W17SnSe36 in P-6m2 | r2SCAN+rVV10 (remark: the magnetic order is undecided) | magnetic moment 0.04 Bohr magnetons per atom
MgTeO4 in P2/c | r2SCAN+rVV10 | magnetic moment 0.00 Bohr magnetons per atom
NaAlTi3O8 in Cm | r²SCAN | ΔHf -3.19 eV/atom
ordered W0.875Mo0.125 in R-3m | r²SCAN | calculated bandgap 0.00 eV
ordered Hg0.2Zn0.8Se in I-4 | r2SCAN+rVV10 | B0 65 GPa
1T-titanium ditelluride | r2SCAN+rVV10 | V/N 27.3 Å³ per atom [measured: volume = 26.76 Å³/atom (diffraction)]
wolframite-type scandium niobate in P2/c, bromine at an interstitial site (Br(i)) | r²SCAN | difference in total cell magnetic moment (with minus without one interstitial Br atom) 1 Bohr magnetons
Ba12V4O19 in C2/m | r²SCAN | ΔHf -2.87 eV/atom
Hf6ScN8 in Fm-3m, single lutetium impurity atom | r²SCAN | Lu solution energy E_sol -2.31 eV | enthalpy of solution of Lu at saturation 0.79 eV | volume change per Lu solute atom 3.3 Å³
CdY2Ge2 (201) surface in P4/mbm | r²SCAN | γ_surf 1.12 J m⁻²
Zn2K2O3 in P21/c | r²SCAN | magnetic moment 0.00 Bohr magnetons per atom
NbMn2S6 in C2/m | r2SCAN+rVV10 | density 3.88 g cm⁻³ | cohesive energy per atom 4.45 eV/atom | electronic DOS g(EF) 0.328 per eV per atom
TiNiSi-type OsNbSi (100) surface | r²SCAN | γ_surf 2.59 J m⁻²
molybdenum pentoxide in Pmmn | r2SCAN+U | calculated Eg (direct) 1.52 eV
magnesium selenate in Cmcm | HSE | calculated Eg (direct) 5.41 eV
SnMg2GeN4 in Pmn21 | a calculation of effective masses (r2SCAN on HSE06's structure, without spin-orbit coupling) | m*_DOS,e 0.21 mₑ | hole density-of-states effective mass 4.24 mₑ | ⟨mh*⟩ 1.78 mₑ | closest approach in energy of the next band to the lowest conduction band in the vicinity of the CBM 1.90 eV | lightest principal electron mass 0.18 mₑ | effective electron mass mn* in the direction of largest mass 0.24 mₑ
Ga4HgSb4Te in R3m | r2SCAN+rVV10 | V/N 29.6 Å³ per atom
Sc2BaTe4 (111) surface in Pnma | r2SCAN+rVV10 | γ_surf 0.67 J m⁻²
Mo2Si in I4/mcm, nitrogen at an interstitial site (N(i)) | GGA-PBEsol | binding energy for single-N insertion -0.43 eV | relaxation volume of one N interstitial 8.9 Å³ | difference in total cell magnetic moment (with minus without one interstitial N atom) 0.00 Bohr magnetons
InCd3SbTe3 in R3m, neutral missing tellurium atom (V(Te)), Te-rich | r2SCAN+rVV10 | formation energy 2.60 eV
AlRaF5 in P212121 | HSE | calculated Eg (direct) 9.43 eV | calculated band-gap energy (incl. SOC) 9.30 eV
TaGeSi in P3212 | r²SCAN | ΔHf -0.30 eV/atom
Sn7Hf8O32N (111) surface in Fmmm | r²SCAN (remark: perhaps lowered by a distortion) | γ_surf 0.62 J m⁻²
YGdO2 in P63/mmc, hydrogen at an interstitial site (H(i)) | r²SCAN | binding energy for single-H insertion 0.59 eV | relaxation volume of one H interstitial 3.2 Å³ | difference in total cell magnetic moment (with minus without one interstitial H atom) 0.97 Bohr magnetons